Computed values

crystal	space group	system	method	remark	result	lab value
HfMoC	Pnma	-	DFT-PBE	-	unit-cell edge length a 11.01 Å; lattice parameter b 3.155 Å; c 4.950 Å	-
MgSnAs2	R3m	Te substituting for As (next to 3 Mg and 1 Sn), 1 in 14	DFT-PBEsol	-	unit-cell edge length a 4.330 Å; c 20.81 Å; average of the 4 shortest interatomic distances from the doping site 2.780 Å; relative change in volume per atom 2.290 %	-
InGaSSe	P3m1	-	PBE+D3(BJ)	-	unit-cell edge length a 3.814 Å; c 16.18 Å	-
Pb2ZrTiO6	Pmm2	In substituting for Pb, 1 in 8	DFT-PBEsol	-	unit-cell edge length a 4.001 Å; lattice parameter b 7.918 Å; c 4.284 Å; average of the 8 shortest interatomic distances from the doping site 2.639 Å; relative change in volume per atom -0.107 %	-
SnSi₅C₄Ge₂	P3m1	gallium on the silicon site (GaSi) (site 3 of 5), 5% Ga	DFT-PBE	-	unit-cell edge length a 3.426 Å; c 17.39 Å; average of the 4 shortest interatomic distances from the doping site 2.140 Å; relative change in volume per atom 0.554 %	-
WSeTe	-	indium on the tungsten site (InW) in a sheet, 1 in 12	DFT-PBEsol	-	unit-cell edge length a 3.428 Å; vertical distance between the top and bottom atoms 3.641 Å; average of the 6 shortest interatomic distances from the doping site 2.835 Å; per-atom area change ΔA/A_0 2.760 %	-
Zr₂Ti₂CN₃	R3̄m	fluorine on the nitrogen site (FN) (next to 3 Ti and 3 Zr), 1 in 12	DFT-r2SCAN	-	unit-cell edge length a 3.158 Å; c 30.92 Å; average of the 6 shortest interatomic distances from the doping site 2.388 Å; relative change in volume per atom 1.092 %	-
tantalum(III) nitride	P6₃/mmc	indium on the tantalum site (InTa) (site 1 of 2), 1 in 16	DFT-PBE	-	unit-cell edge length a 2.949 Å; c 11.77 Å; average of the 6 shortest interatomic distances from the doping site 2.396 Å; relative change in volume per atom 1.523 %	-
In₅Ga₂P₇	Cm	tin on the indium site (SnIn) (site 3 of 3), 1 in 10	DFT-PBEsol	-	unit-cell edge length a 7.068 Å; lattice parameter b 28.42 Å; c 4.116 Å; average of the 4 shortest interatomic distances from the doping site 2.578 Å; relative change in volume per atom 1.063 %	-
Ge₅Si	R3	-	DFT-PBE	-	unit-cell edge length a 6.969 Å; c 19.90 Å	-
rhombohedral elemental antimony	R3̄m	-	DFT-PBE	-	unit-cell edge length a 4.375 Å; c 11.57 Å; theoretical density 6.329 g/cm3; mean distance to the closest neighbouring atom 2.951 Å; mean Sb–neighbor distance (3 nearest neighbors) 2.951 Å	a = 4.308 Å (grey, rhombohedral), density = 6.69 g/cm³ (300 K)
rock-salt stannous selenide	-	-	DFT-PBEsol	-	unit-cell edge length a 5.947 Å	a = 6.02 Å (halite, 298 K)
matlockite-type BaFCl	P4/nmm	-	DFT-r2SCAN	-	unit-cell edge length a 4.400 Å; c 7.229 Å	a = 4.394 Å (PbFCl type)
LiLa₂RuO₆	P2₁/c	-	DFT-PBE	not the ground state	unit-cell edge length a 5.561 Å; lattice parameter b 5.779 Å; c 9.621 Å; theoretical density 6.330 g/cm3; mean distance to the closest neighbouring atom 2.071 Å; ∠(a, c) of the conventional cell 125.2 degrees	a = 5.556, b = 5.598 Å (powder, 300 K, neutron diffraction, on the paper's own axes)
chalcopyrite copper thiogallate	I4̄2d	-	DFT-r2SCAN	-	unit-cell edge length a 5.320 Å; c 10.51 Å	a = 5.36, c = 10.49 Å (tetragonal)
CdHg₂Te₃	P2	indium on the mercury site (InHg) (site 2 of 3), 1 in 8	DFT (LDA)	-	unit-cell edge length a 6.488 Å; lattice parameter b 6.478 Å; c 10.21 Å; average of the 4 shortest interatomic distances from the doping site 2.834 Å; relative change in volume per atom 1.269 %	-